DFT results

* T-NbO₄Y, +2.4% biaxial strain in the (001) plane: GGA-PBEsol volume 12.5 Å³ per atom [observed: unstrained NbO4Y (C2/c): volume 12.36 Å³/atom (diffraction)]
* As₂Ga₃N [#156]: CAM-B3LYP volume 18.7 Å³ per atom
* HfSiW [#129]: HSE06 volume 16.8 Å³ per atom
* AsB₄P₂Sb [#25], at 20 GPa: r²SCAN volume 12.2 Å³ per atom